Computed values

With GGA-PBEsol, we obtain for Cr substituting for Mo in WMoN2 [Pmm2] (1 in 8) a unit-cell edge length a of 2.840 angstrom, a b of 2.838 angstrom, a c-axis length of 4.932 angstrom, an average bond length at the dopant site (6 nearest neighbors) of 2.172 angstrom and a per-atom volume change ΔV/V0 of -0.831 %.

Calculations on a potassium dopant on a cesium site in CsOs2O6 [#141] (1 in 4) with GGA-PBE yield a unit-cell edge length a of 7.248 angstrom, a c-axis length of 10.27 angstrom, an average bond length at the dopant site (6 nearest neighbors) of 3.140 angstrom and a per-atom volume change ΔV/V0 of -0.676 %.

Calculations on Cl substituting for S in Cd4Se3S [P-43m] (1 in 4) with GGA-PBE yield a unit-cell edge length a of 6.180 angstrom, an average bond length at the dopant site (4 nearest neighbors) of 2.878 angstrom and a per-atom volume change ΔV/V0 of 2.177 %.

With GGA-PBEsol, we obtain for a tin dopant on an aluminum site (site 3 of 3) in GaAl3B2N6 [#8] (1 in 9) a unit-cell edge length a of 10.92 angstrom, a b of 2.944 angstrom, a c-axis length of 7.130 angstrom, an average bond length at the dopant site (4 nearest neighbors) of 2.096 angstrom and a per-atom volume change ΔV/V0 of 3.093 %.

Calculations on an aluminum dopant on a silicon site in CdSiH6 [#148] (1 in 4) with GGA-PBE yield a unit-cell edge length a of 5.064 angstrom, a c-axis length of 12.48 angstrom, an average bond length at the dopant site (6 nearest neighbors) of 1.747 angstrom and a per-atom volume change ΔV/V0 of -0.066 %.

Measurements on LaCu2Sn2 (P4/nmm) find a = 4.464, c = 10.509 Å (diffraction). Calculations on LaCu2Sn2 [#129] with r2SCAN meta-GGA yield a unit-cell edge length a of 4.493 angstrom and a c-axis length of 10.64 angstrom.

With GGA-PBE, we obtain for InGaAsSb [P3m1] a unit-cell edge length a of 4.372 angstrom and a c-axis length of 14.46 angstrom.

Calculations on HfNbC2 [R-3m] with GGA-PBE yield a unit-cell edge length a of 3.220 angstrom, a c-axis length of 15.83 angstrom, a density of 10.36 g/cm3, an average nearest-neighbour interatomic distance of 2.268 angstrom and a minimum nearest-neighbour distance of 2.257 angstrom.

Calculations on Ge3Si3N8 [#6] with GGA-PBE yield a unit-cell edge length a of 7.905 angstrom, a b of 3.026 angstrom and a c-axis length of 7.909 angstrom.

With GGA-PBEsol, we obtain for HfZrO4 [#59] a unit-cell edge length a of 3.569 angstrom, a b of 3.569 angstrom, a c-axis length of 10.31 angstrom, a density of 8.440 g/cm3, an average nearest-neighbour interatomic distance of 2.067 angstrom and a minimum nearest-neighbour distance of 2.061 angstrom.

With GGA-PBE, we obtain for W3MoGeSi7 [#38] a unit-cell edge length a of 3.242 angstrom, a b of 6.485 angstrom and a c-axis length of 15.84 angstrom.

As measured, FeTe (P63/mmc) has a = 3.8, c = 5.65 Å (NiAs type, composition may deviate from nominal). As measured, FeTe (P4/nmm) has a density of 6.8 g/cm³. With GGA-PBEsol, we obtain for hexagonal FeTe [P63/mmc] a unit-cell edge length a of 4.064 angstrom, a c-axis length of 4.981 angstrom, a density of 8.551 g/cm3, an average nearest-neighbour interatomic distance of 2.573 angstrom and a minimum nearest-neighbour distance of 2.491 angstrom.

Calculations on As substituting for Si (site 4 of 5) in Sn3Si5 [R3m] (under +1.6% of biaxial strain in the (0001) plane, 1 in 20) with DFT-LDA yield a unit-cell edge length a of 4.182 angstrom, a c-axis length of 39.90 angstrom, an average bond length at the dopant site (4 nearest neighbors) of 2.545 angstrom and a per-atom volume change ΔV/V0 of -0.244 %.

Calculations on RhCuAl4 [#97] with GGA-PBEsol yield a unit-cell edge length a of 5.976 angstrom, a c-axis length of 4.992 angstrom, a density of 5.112 g/cm3, an average nearest-neighbour interatomic distance of 2.538 angstrom and a minimum nearest-neighbour distance of 2.496 angstrom.

With GGA-PBE, we obtain for InGaSb2 [#8] a unit-cell edge length a of 7.874 angstrom, a b of 4.550 angstrom, a c-axis length of 15.09 angstrom, a density of 5.340 g/cm3, an average nearest-neighbour interatomic distance of 2.753 angstrom and a mean Sb–neighbor distance (4 nearest neighbors) of 2.787 angstrom.

Calculations on TiSiO4 [#216] with GGA-PBE yield a unit-cell edge length a of 7.951 angstrom.

Calculations on a zinc dopant on a silicon site in TiGeSi [#22] (1 in 12) with r2SCAN meta-GGA yield a unit-cell edge length a of 4.915 angstrom, a b of 8.442 angstrom, a c-axis length of 8.670 angstrom, an average bond length at the dopant site (10 nearest neighbors) of 2.744 angstrom and a per-atom volume change ΔV/V0 of 0.711 %.

With PBE+D3(BJ), we obtain for an indium dopant on a molybdenum site (site 1 of 2) in MoSSe [#2] (1 in 8) a unit-cell edge length a of 3.262 angstrom, a b of 5.672 angstrom, a c-axis length of 12.82 angstrom, an average bond length at the dopant site (6 nearest neighbors) of 2.618 angstrom and a per-atom volume change ΔV/V0 of 3.368 %.

With GGA-PBE, we obtain for an arsenic dopant on a sulfur site in CdZnSeS [#24] (1 in 8) a unit-cell edge length a of 5.775 angstrom, a b of 5.776 angstrom, a c-axis length of 11.94 angstrom, an average bond length at the dopant site (4 nearest neighbors) of 2.532 angstrom and a per-atom volume change ΔV/V0 of 0.745 %.

In the lab, SrZrO3 (Pm-3m) shows a = 4.154 Å (cubic perovskite). Calculations on cubic SrZrO3 [#221] with GGA-PBE yield a unit-cell edge length a of 4.173 angstrom.

When PbSe (Fm-3m) is measured, a = 6.126 Å (NaCl type) and the density is 8.1 g/cm³ (300 K). With GGA-PBEsol, we obtain for rock salt PbSe [#225] a unit-cell edge length a of 6.098 angstrom, a density of 8.384 g/cm3, an average nearest-neighbour interatomic distance of 3.049 angstrom and a minimum nearest-neighbour distance of 3.049 angstrom.

Measurements on LaHg2 (P6/mmm) find a = 4.958, c = 3.64 Å (AlB2 type). With GGA-PBEsol, we obtain for LaHg2 [#191] a unit-cell edge length a of 5.020 angstrom, a c-axis length of 3.474 angstrom, a density of 11.83 g/cm3, an average nearest-neighbour interatomic distance of 3.058 angstrom and a minimum nearest-neighbour distance of 2.898 angstrom.

With GGA-PBEsol, we obtain for MgCdZnO3 [#8] a unit-cell edge length a of 11.08 angstrom, a b of 3.317 angstrom, a c-axis length of 4.714 angstrom, a density of 5.293 g/cm3, an average nearest-neighbour interatomic distance of 2.003 angstrom and a β angle of the conventional unit cell of 115.1 degrees.

With GGA-PBE, we obtain for Br substituting for Se in Pb4S2SeTe [R3m] (1 in 4) a unit-cell edge length a of 4.398 angstrom, a c-axis length of 43.12 angstrom, an average bond length at the dopant site (6 nearest neighbors) of 3.246 angstrom and a per-atom volume change ΔV/V0 of 1.096 %.

Calculations on WSSe [#187] with PBE+D3(BJ) yield a unit-cell edge length a of 3.215 angstrom and a c-axis length of 12.47 angstrom.

Calculations on a gallium dopant on a silicon site (site 2 of 2) in PtPdSi2 [#31] (25% Ga) with GGA-PBEsol yield a unit-cell edge length a of 3.513 angstrom, a b of 5.589 angstrom, a c-axis length of 6.068 angstrom, an average bond length at the dopant site (8 nearest neighbors) of 2.625 angstrom and a per-atom volume change ΔV/V0 of 1.177 %.

Calculations on a gallium dopant on a boron site in AlB2-type HfB2 (1 in 16) with r2SCAN meta-GGA yield a unit-cell edge length a of 3.189 angstrom, a c-axis length of 3.509 angstrom and a per-atom volume change ΔV/V0 of 4.505 %.

Calculations on C substituting for N in AlN [Fm-3m] (6.25% C) with GGA-PBEsol yield a unit-cell edge length a of 4.060 angstrom, an average bond length at the dopant site (6 nearest neighbors) of 2.028 angstrom and a per-atom volume change ΔV/V0 of 1.078 %.

With GGA-PBEsol, we obtain for a platinum dopant on a silver site in RuNiAgAl2 [#107] (1 in 5) a unit-cell edge length a of 2.967 angstrom, a c-axis length of 15.15 angstrom, an average bond length at the dopant site (14 nearest neighbors) of 2.804 angstrom and a per-atom volume change ΔV/V0 of -0.620 %.

Calculations on Al2PAs [#1] with r2SCAN meta-GGA yield a unit-cell edge length a of 3.941 angstrom, a b of 6.823 angstrom, a c-axis length of 6.827 angstrom, a density of 3.068 g/cm3, an average nearest-neighbour interatomic distance of 2.392 angstrom and a mean Al–neighbor distance (4 nearest neighbors) of 2.414 angstrom.

With r2SCAN+D3(BJ), we obtain for a chlorine dopant on a sulfur site in TaMoS2Se2 [#187] (1 in 8) a unit-cell edge length a of 3.306 angstrom, a c-axis length of 12.67 angstrom, an average bond length at the dopant site (3 nearest neighbors) of 2.581 angstrom and a per-atom volume change ΔV/V0 of 0.292 %.

With GGA-PBE, we obtain for Pb substituting for Ti in TiAlO3 [R-3] (1 in 8) a unit-cell edge length a of 5.014 angstrom, a c-axis length of 13.90 angstrom, an average bond length at the dopant site (6 nearest neighbors) of 2.428 angstrom and a per-atom volume change ΔV/V0 of 3.481 %.